Ti2TaSn (Cmcm) | HSE03 | volume 17.8 Å³/atom
Zr2Si2TeSe (P4mm), -2% biaxial strain in the (110) plane | DFT (r2SCAN) | volume 20.2 Å³/atom
Lu4Ir2AgAuC2 (I4/mmm) | MACE-MPA-0 (machine-learned potential) | volume 18.2 Å³/atom
ordered Ge0.75Si0.25C (P-6m2) | rev-vdW-DF2 | volume 15.2 Å³/atom
AsP (P-3m1) | r2SCAN+D3(BJ) | volume 22.9 Å³/atom
spinel ZnRh2O4 | r2SCAN+D3(BJ)-ATM | volume 11.0 Å³/atom; vs experiment: volume = 11.12 Å³/atom (diffraction)
CsRbHBr (R3m) | AM05 | volume 38.4 Å³/atom
AlB2-type ScB2 (P6/mmm), uniaxial strain ∥ [0001]: -1.5% | SevenNet-0 (machine-learned potential) | volume 10.0 Å³/atom; vs experiment: unstrained ScB2 (P6/mmm): volume = 10.08 Å³/atom (diffraction)
ordered Ga0.75In0.25As0.25Sb0.5P0.25 (Pm) | DFT (r2SCAN) | volume 26.4 Å³/atom
Sr5SSe4 (I4/mmm), at 1 GPa | DFT-PBEsol | volume 28.5 Å³/atom
CaMg3AsSe2Cl (Immm) | DFT-PBEsol | volume 21.8 Å³/atom
TiTa2C3 (C2/m) | DFT (r2SCAN) | volume 10.8 Å³/atom
ZnTe (P6_3mc), P = 2 GPa | CHGNet 0.3.0+D3(BJ) (machine-learned potential) | volume 27.3 Å³/atom; vs experiment: ZnTe (F-43m) at ambient pressure: volume = 28.08 Å³/atom (diffraction)
MgGa2Te4 (I-4) | WC | volume 31.8 Å³/atom
rock-salt ZrN | DFT-PBEsol | volume 11.8 Å³/atom; vs experiment: volume = 11.99 Å³/atom (diffraction)
TiRhPdCu (Pmmm) | DFT (r2SCAN) | volume 13.7 Å³/atom
LaAgCuZn3 (P-6m2) | DFT (r2SCAN) | volume 18.1 Å³/atom
VCo3Al2 (P4/mmm), uniaxial strain ∥ [001]: -1.2% | hybrid DFT (HSE06) (remark: doubtful) | volume 11.9 Å³/atom
PbSiO3 (Pm-3m) | DFT-PBEsol | volume 10.2 Å³/atom; vs experiment: PbSiO3 (P2/c): volume = 14.93 Å³/atom (diffraction)
HfIn6 (Fm-3m) | DFT-PBEsol | volume 24.5 Å³/atom
TaPd6Zn (P4/mmm) | MACE-MPA-0 (machine-learned potential) | volume 15.4 Å³/atom
Cu4MnSe4 (I-42m), P = 16 GPa | DFT (r2SCAN) | volume 16.5 Å³/atom
anti-ThCr2Si2-type Gd2BiO2, uniaxial strain ∥ [001]: +0.5% | DFT-PBEsol | volume 20.3 Å³/atom
ordered Ga0.5In0.5SbTe3 (Imm2) | DFT (r2SCAN) | volume 30.5 Å³/atom
SrPdMnGe2 (F222) | DFT (r2SCAN) | volume 19.9 Å³/atom
Sc4B2SbTe (P-6m2) | vdW-DF2 | volume 21.0 Å³/atom
W2Ni (I4/mcm) | optB86b-vdW | volume 14.0 Å³/atom
HfZr2Cu (P4/mmm), +1.6% biaxial strain in the (001) plane | r2SCAN+SOC | volume 20.2 Å³/atom
ZrTiNi (P4/nmm) | PET-OMat-S (machine-learned potential) | volume 16.6 Å³/atom
bcc K, (001)-plane biaxial strain: +2% | DFT-PBEsol | volume 71.7 Å³/atom; vs experiment: unstrained K (Im-3m): volume = 75.62 Å³/atom (diffraction)
Sr3SSe2 (Immm) | DFT (r2SCAN) | volume 29.8 Å³/atom
Sn2Si2CGe3 (Amm2) | DFT (LDA) | volume 20.5 Å³/atom